Simulation summary

Formula & Symmetry & Case & Theory & Remark & Volume [Å³/atom] & measured \\
\hline
CsAuTe & Pmma, no. 51 & -3.6% isotropic strain within the (001) plane & PBEsol & - & 37.1 & unstrained CsAuTe (Pmma): volume = 39.55 Å³/atom (diffraction) \\
Al$_2$PSb & R3m, no. 160 & +1.6% isotropic strain within the (0001) plane & PBE & - & 26.0 & - \\
TiSiO4 & F-43m & - & LAK & - & 20.7 & - \\
Ba$_2$TiSnO$_6$ & Fm$\bar{3}$m, no. 225 & - & PBEsol & - & 13.4 & - \\
anatase HfO2 & I41/amd & +1% biaxial strain in the (001) plane & r2SCAN & - & 13.9 & unstrained HfO2 (P21/c): volume = 11.53 Å³/atom (diffraction) \\
Co$_3$NiGeSi$_3$ & Pm, no. 6 & - & PET-OMat-S (machine-learned potential) & - & 12.2 & - \\
Sr$_2$HfTiO$_6$ & I4/m, no. 87 & - & PET-MAD-S 1.6 (machine-learned potential) & - & 12.8 & - \\
Sc2InAlN4 & P4/mmm & - & PBEsol & - & 11.0 & - \\
SnSiO4 & P2 & +1.5% uniaxial strain along [010] & PBE & - & 15.6 & - \\
Sc5Al2P7 & C2/m & -2% biaxial strain in the (010) plane & vdW-DF-cx & - & 17.3 & - \\
CdBeF4 & Cmmm & - & PBEsol & - & 11.1 & - \\
GaAlN$_2$ & P3m1, no. 156 & -0.75% isotropic strain within the (0001) plane & PBE & - & 11.1 & - \\
Hf$_3$Nb$_4$C$_3$N$_4$ & Cm, no. 8 & -0.5% [010] uniaxial strain & r2SCAN & - & 11.4 & - \\
BaSr3VO6 & R-3c & - & PBE+U & - & 15.7 & - \\
W$_7$Mo & P$\bar{4}$m2, no. 115 & -1.6% [001] uniaxial strain & EAM (force field) & - & 16.5 & - \\
wurtzite GaN & - & -1.2% isotropic strain within the (11$\bar{2}$0) plane & PBEsol & - & 11.2 & unstrained GaN (P63mc): volume = 11.52 Å³/atom (diffraction) \\
In$_3$GaN$_4$ & P3m1, no. 156 & - & MACE-MPA-0 (machine-learned potential) & - & 15.1 & - \\
La$_2$Ba$_2$CuO$_6$ & I4/mmm, no. 139 & - & MACE-MPA-0 (machine-learned potential) & - & 17.3 & - \\
Fe$_7$PtPd$_6$ & P4/mmm, no. 123 & - & SevenNet-l3i5 (machine-learned potential) & - & 14.1 & - \\
rutile NiF2 & P42/mnm & -0.8% biaxial strain in the (001) plane & MACE-MPA-0 (machine-learned potential) & - & 11.2 & unstrained NiF2 (P42/mnm): volume = 11.12 Å³/atom (diffraction) \\
SrBaRu$_2$O$_6$ & Fm$\bar{3}$m, no. 225 & -1.5% isotropic strain within the (001) plane & PBE & - & 12.6 & - \\
RuFeNiAl & F$\bar{4}$3m, no. 216 & - & MACE-MPA-0 (machine-learned potential) & - & 12.8 & - \\
Sn$_2$Pt$_2$S$_7$Se & P3m1, no. 156 & -1.5% isotropic strain within the (0001) plane & PBE+D3(BJ) & - & 20.2 & - \\
modified-fluorite RuO$_2$ & - & - & GFN1-xTB (tight binding) & - & 9.7 & RuO2 (P42/mnm): volume = 10.46 Å³/atom (diffraction) \\
MgCdSSe & P3m1, no. 156 & - & PBE & - & 26.4 & - \\
RhCuAl$_4$ & I422, no. 97 & -2% [001] uniaxial strain & PBEsol & doubtful: the run may have ended in a false, metastable or unconverged electronic or spin state & 14.8 & - \\
Li$_2$Sr$_6$SbAsO$_{12}$ & R$\bar{3}$, no. 148 & -1.6% isotropic strain within the (11$\bar{2}$0) plane & PET-OMat-S (machine-learned potential) & - & 13.7 & - \\
NaBiS$_2$ & R$\bar{3}$m, no. 166 & - & r2SCAN+D3(BJ) & - & 23.3 & - \\
VTaO$_4$ & I$\bar{4}$m2, no. 119 & (101)-layered antiferromagnetic order & PBEsol & - & 11.8 & - \\
PbSnTe$_2$ & R$\bar{3}$m, no. 166 & - & LAK & - & 36.2 & - \\
TlCoTiF$_7$ & Cmcm, no. 63 & - & PBE+U & - & 13.9 & - \\
HgZnS$_2$ & P$\bar{6}$m2, no. 187 & - & PBEsol & - & 22.4 & - \\